formula	symmetry	system	functional	result	experiment
BiSbSe<sub>2</sub>Te	R-3m, rhombohedral	two-dimensional structure, 2-layer-thick film	PBE+D3(BJ)	ionization energy 5.20 eV	-
ScGe<sub>2</sub>SbS<sub>5</sub>	P3m1, trigonal	two-dimensional structure, 1L	r2SCAN+rVV10	hole mass (harmonic mean over directions) 0.473 m_e	-
Mg<sub>10</sub>CdPb intermetallic	P-62m, hexagonal	(10-10) facet, film thickness 4.8 Å	DFT (PBEsol)	surface energy 0.80 J/m2	-
Ta<sub>2</sub>NbGe<sub>6</sub> (tantalum niobium germanide)	C222, orthorhombic	-	DFT (PBEsol)	density of states within about 0.4 eV of the Fermi level 0.337 states/eV per atom; energy of mixing from TaGe2 and NbGe2 in the P6222 structure -1.191 meV/atom	-
C15 CaPt<sub>2</sub>	Fd-3m, cubic	Na replacing Ca, on 1 of 8 sublattice sites	DFT (PBE)	substitution energy 1.26 eV	-
rock salt HfN(001)	-	film thickness 11.2 Å	DFT (PBEsol)	density of states within about 0.2 eV of the Fermi level 0.313 states/eV per atom	-
ordered Zr<sub>0.5</sub>Ti<sub>0.5</sub>N	R-3m, rhombohedral	Hf replacing Zr, on 1 of 7 sublattice sites	PET-OMat-S (machine-learned potential)	substitution energy -0.12 eV	-
ordered Ge<sub>0.5</sub>Si<sub>0.5</sub>O<sub>2</sub>(110)	C222<sub>1</sub>, orthorhombic	film thickness 14.9 Å	rSCAN	calculated band gap 4.90 eV	-
fcc Ag(001)	-	film thickness 6.1 Å	DFT (PBEsol)	density of states within about 0.2 eV of the Fermi level 0.287 states/eV per atom	-
YNiAl intermetallic	P-62m, hexagonal	(10-10) facet, film thickness 6.0 Å	r2SCAN meta-GGA	density of states within about 0.2 eV of the Fermi level 0.789 states/eV per atom	-
CoPtNiAl<sub>3</sub> intermetallic	C2/m, monoclinic	Au replacing Pt, on 1 of 4 sublattice sites	DFT (PBE)	substitution energy 1.54 eV	-
MoAl12	Im-3	(001) surface, 7.5 Å film	SevenNet-0 (machine-learned potential)	surface energy 0.77 J/m2	-
Li<sub>2</sub>TiO<sub>3</sub> (lithium titanium oxide)	C2/c, monoclinic	(010) facet, film thickness 4.3 Å	MACE-MPA-0 (machine-learned potential)	surface energy 2.02 J/m2	-
ordered Ga<sub>1.5</sub>Al<sub>0.5</sub>O<sub>3</sub>	Cm, monoclinic	-	HSE06@PBE	calculated widest gap near the Fermi level 4.497 eV; calculated gap between filled and empty levels 4.497 eV	Ga1.5Al0.5O3 (alloy, monoclinic beta, C2/m): band gap = 5.15 eV (film, XPS energy loss onset)
SiSn	Ama2	neutral H interstitial, 48-atom cell	revTPSS	density of states within about 0.4 eV of the Fermi level 0.374 states/eV per atom	-
GaAlO<sub>3</sub> (gallium aluminum oxide)	Cm, monoclinic	neutral Ga vacancy (6-fold site), 30-atom simulation cell	DFT (PBE)	mean outward shift of the defect site's first shell of neighbours 0.163 Å; largest shift of a host atom 0.322 Å	-
MgZn2-type ZrRu<sub>2</sub>(10-10)	-	film thickness 13.3 Å	DFT (PBEsol)	density of states within about 0.2 eV of the Fermi level 1.304 states/eV per atom	-
ordered Si<sub>2.5</sub>Ge<sub>0.5</sub>N<sub>4</sub>	Pm, monoclinic	-	HSE06 hybrid DFT	calculated band gap 5.59 eV	-
TaVO<sub>5</sub> (tantalum vanadium oxide)	P2<sub>1</sub>/m, monoclinic	N replacing O (next to 1 V), N doping level: 5%	DFT (PBEsol)	net spin moment of the cell 1.001 μB; largest spin moment on one atom 0.231 μB	-
AlBN<sub>2</sub>(11-20)	R3m, rhombohedral	film thickness 8.5 Å	DFT (PBEsol)	mean distance to the nearest neighbour 1.595 Å; distance between the film's outermost nuclei 7.425 Å; shortest distance between two atoms 1.460 Å	-
Cd2HgSeTe2	P3m1	(11-20) surface, 9.0 Å film	PBEsol+D3	electron affinity 4.20 eV	-
ordered Sn<sub>0.125</sub>Ge<sub>0.875</sub>	Amm2, orthorhombic	neutral Sn-on-Ge antisite (site 5 of 5), 32-atom simulation cell	DFT (PBEsol)	density of states within about 0.4 eV of the Fermi level 0.064 states/eV per atom	-
Cr	Im-3m	neutral Cr vacancy, 32-atom cell	rev-vdW-DF2	density of states within about 0.4 eV of the Fermi level 0.797 states/eV per atom	-
CoAl<sub>2</sub> intermetallic	-	(001)-oriented slab, approx. thickness 8 Å, Ru instead of the outermost Al	DFT (PBEsol)	density of states within about 0.2 eV of the Fermi level 1.243 states/eV per atom; spin polarisation near the Fermi level -16.92 %; largest spin moment on one atom 1.161 μB	-